DFT results

compound	space group	system	theory	remark	result	measured
ordered Ba0.5Sr0.5FCl	Imma	-0.75% uniaxial strain parallel to [001]	r2SCAN	-	longest Cl–neighbour distance in the first coordination sphere 3.671 Å; avg. transverse strain εT 0.267 %	-
NiFe	R-3m	+1% uniaxial strain parallel to [11-20]	MACE-MPA-0 (machine-learned potential)	-	elastic strain energy 0.561 meV atom⁻¹; uniaxial stress (tension positive) 1.537 GPa	-
4H-silicon carbide	P63mc	+1.6% uniaxial strain parallel to [1-100]	HSE06	-	calculated E_gap 3.11 eV	unstrained SiC (4H, P63mc): band gap 3.3 eV (indirect)
rubidium aluminate (RbAlO2)	Fd-3m	-	PBEsol	-	length of lattice vector a 8.049 Å; mass per unit volume 3.679 g/cm3; ⟨dNN⟩ 2.141 Å	a = 7.91 Å (diffraction)
cadmium iodide (CdI2)	-	isolated sheet	MACE-MPA-0 (machine-learned potential)	without LO-TO splitting	highest optical phonon frequency at Γ 133 cm^-1	-
ordered In0.5Ga0.5As	Aem2	-	PBEsol	-	volume 25.3 A^3/atom	-
SnSi6C7	R3m	-	GFN1-xTB (tight binding)	-	orientationally averaged effective hole mass (harmonic average) 1.624 m_0	-
ordered In0.5Ga0.5N	P-4m2	-	HSE06@PBE	-	calculated E_gap 1.35 eV	In0.5Ga0.5N (alloy, wurtzite, P63mc): band gap 1.75 eV (film, 295 K, optical absorption)
AuCu3Sn4	C2/m	(001) biaxial strain, ε = -1.5%	PBEsol	-	volume 19.0 A^3/atom	-
Be4TeO7	F-43m	(111) biaxial strain, ε = -1%	PET-OMAD-S (machine-learned potential)	-	volume 9.3 A^3/atom	unstrained Be4TeO7 (F-43m): volume 9.06 Å³/atom (diffraction)
InTe	-	sheet, +2% biaxial strain in its plane	PW91	without LO-TO splitting	highest optical phonon frequency at Γ 191 cm^-1	-
W2MoSnS8	P-6m2	-	GFN1-xTB (tight binding)	doubtful: it relaxed to a cell whose proportions differ from the given one's by over 8%	calculated direct gap Eg,dir 1.004 eV	-
AuScGa2	Fm-3m	-	PBEsol	-	enthalpy of formation -0.46 eV atom⁻¹	-
AlB2N3	C2/m	-	r²SCAN+rVV10	-	calculated direct gap Eg,dir 3.416 eV	-
Cs2InAlH6	Fm-3m	-	revTPSS	-	volume 16.6 A^3/atom	-
ReCoCuPb	F-43m	lattice fixed to that of MnCoCuPb	PBE	-	calculated E_gap 0.00 eV	-